First-principles data

Compound & Space group & System & Functional & Result & lab value \\
\hline
SrIrGe$_{2}$As & I4mm & - & DFT (r2SCAN) & density 8.15 g/cm³; energy above competing phases 37 meV/atom; cohesive energy 4.57 eV/atom; states at Fermi level 0.27 per eV per atom & - \\
Pd$_{2}$CuZn & I4/mmm & - & r2SCAN+rVV10 & bulk modulus 178 GPa & - \\
La$_{3}$RuO$_{4}$N$_{2}$ & Pc & - & DFT (r2SCAN) & largest atomic moment 1.25 μB; magnetisation 0.00 T; lead of parallel spins over the best other order -26 meV per magnetic atom & - \\
BeGaReO6 & P1 & - & r2SCAN+rVV10 & magnetic moment 0.0 μB/atom & - \\
AsN & Pca2$_{1}$ & - & r2SCAN+rVV10 & magnetic moment 0.0 μB/atom & - \\
LaI2 & P-3m1 & - & r2SCAN+rVV10 & density 5.45 g/cm³; energy above competing phases 72 meV/atom; cohesive energy 3.96 eV/atom; states at Fermi level 0.71 per eV per atom & - \\
Ra$_{2}$AcNbO$_{6}$ & C2/m & - & DFT (r2SCAN) & volume 17 Å³/atom & - \\
Ho$_{3}$WN$_{4}$ & Pm$\bar{3}$m & - & DFT (r2SCAN) & density 11.66 g/cm³; energy above competing phases 236 meV/atom & - \\
LaMnFeSi2 & I-4m2 & - & DFT (r2SCAN) & volume 18 Å³/atom & - \\
LiCoP$_{3}$O$_{9}$ & P2$_{1}$ & - & r2SCAN+U & density 3.24 g/cm³; energy above competing phases 5 meV/atom & - \\
NaLiP$_{2}$O$_{6}$ & C222 & - & hybrid DFT (HSE06) & magnetic moment 0.0 μB/atom & - \\
La2CdS2I4 & R-3m & - & hybrid DFT (HSE06) & calculated least direct gap 2.92 eV & - \\
BaTiF$_{5}$ & P2$_{1}$2$_{1}$2$_{1}$ & - & DFT (r2SCAN) & formation energy -3.9 eV/atom & - \\
Pd3B & Pnma & - & DFT-PBE & magnetic moment 0.0 μB/atom & - \\
CdZnS$_{2}$ & I$\bar{4}$2d & - & DFT (r2SCAN) & volume 22 Å³/atom & - \\
NbS$_{4}$ & C2/m & spin-unpolarized & HSEsol & calculated band gap 1.5 eV & - \\
YMoSbO$_{6}$ & P2$_{1}$ & - & DFT-PBE & magnetic moment 0.0 μB/atom & - \\
Li$_{2}$H$_{2}$SeS & Pmc2$_{1}$ & - & DFT (r2SCAN) & volume 17 Å³/atom & - \\
MnSb$_{2}$O$_{6}$ & P4$_{2}$/mnm & - & r2SCAN+U & largest atomic moment 4.18 μB; magnetisation 0.00 T; lead of parallel spins over the best other order -6 meV per magnetic atom & MnSb2O6 (P321): ordered moment 4.12 μB (for Mn, 6 K, neutron powder diffraction); MnSb2O6 (trigonal chiral layered, P321): saturation moment per atom 0.5444 μB (powder, in a saturating field, 2.4 K, pulsed-field magnetisation) \\
Cs$_{2}$NpO$_{4}$ & I4/mmm & - & DFT (r2SCAN) & calculated band gap 1.7 eV & - \\
TiBrCl & C2/m & - & DFT (r2SCAN) & volume 24 Å³/atom & - \\
zinc-blende MgS & - & - & r2SCAN+rVV10 & formation energy -1.6 eV/atom & MgS (rock salt, Fm-3m): formation enthalpy -346 kJ/mol \\
MgNiFeO$_{4}$ & Imma & - & r2SCAN+U & density 4.78 g/cm³; energy above competing phases 30 meV/atom & - \\
MgCu & Pm$\bar{3}$m & - & DFT (r2SCAN) & magnetic moment 0.0 μB/atom & - \\